First-principles data

PBE+D3(BJ) gives BiSbSe2Te (R3m) a lattice parameter a of 4.170 Å and a unit-cell parameter c of 28.79 Å. In experiments on BiSbSe2Te (R3m), a = 4.16, c = 29.41 Å (powder XRD of crushed crystals).
r2SCAN predicts that a chlorine-on-sulfur substitution in Li3NbS4 (P-43m, no. 215) (substituted fraction x = 1/16) has a computed widest DOS gap near the Fermi level EF of 2.796 eV and a computed electronic gap between occupied and empty levels of 0.000 eV.
PBE+D3(BJ) predicts that a free-standing 2D crystal of VS2 (P-3m1, no. 164) (4 monolayers) has a density of states N(E) averaged over approximately EF ± 0.2 eV of 0.694 states/eV per atom.
PBE gives the (11-20) surface of HgMg3S3Se (P3m1) (4.1 Å film) a computed E_gap of 2.60 eV.
PBEsol gives the (001) In surface (Cmce, no. 64) (slab thickness = 7.6 Å) (remark: doubtful) a density of states N(E) averaged over approximately EF ± 0.2 eV of 0.443 states/eV per atom.
PBE+D3(BJ) predicts that the (11-20) Al2CTe surface (R3m, no. 160) (slab thickness = 9.1 Å) (remark: doubtful: it includes the strain energy of another functional's geometry) has a specific surface energy of 0.67 J m-2.
r2SCAN+D3(BJ) predicts that a free-standing 2D crystal of ordered BiSbSe0.5Te2.5 (Pm, no. 6) (1-layer) (remark: doubtful) has an E_vac − E_CBM of 4.41 eV.
LDA+U predicts that Zr2TiSnO8 (I-4m2, no. 119) has an ω_max(Γ) of the simulation cell of 876.6 cm-1.
SevenNet-0 (machine-learned potential) gives the (10-10) NiFe surface (R-3m, no. 166) (slab thickness = 4.3 Å) a specific surface energy of 2.13 J m-2.
PBEsol gives a free-standing 2D crystal of GaS a valence band maximum below the vacuum level of 6.25 eV.
PBEsol predicts that PdAuSn8 (C222, no. 21) has a lowest zone-center optical phonon frequency (negative if imaginary) of 38.91 cm-1.
PBE+D3(BJ) predicts that Cd2SbPS6 (Cm) has an average interlayer distance d of 6.511 Å.